Compound	Symmetry	System	Method	Calculated max. energy gap near EF [eV]	Calculated occupied-unoccupied gap [eV]	experiment
UCd2O5	C2/c	-	DFT-r2SCAN	2.194	2.194	-
Hg3AsS4Cl	P63mc	I-on-Cl substitution (ICl), 1-in-4 replacement	TASK	2.548	2.548	undoped Hg3AsS4Cl (P63mc): band gap = 2.41 eV (optical absorption)
LiTiIrSi	F-43m	-	DFT-HSE06	1.820	1.820	-
BeCdSn2As4	I-4	Bi-on-Sn substitution (BiSn) (site 2 of 2), 1-in-8 replacement	DFT-HSE06	0.288	0.000	-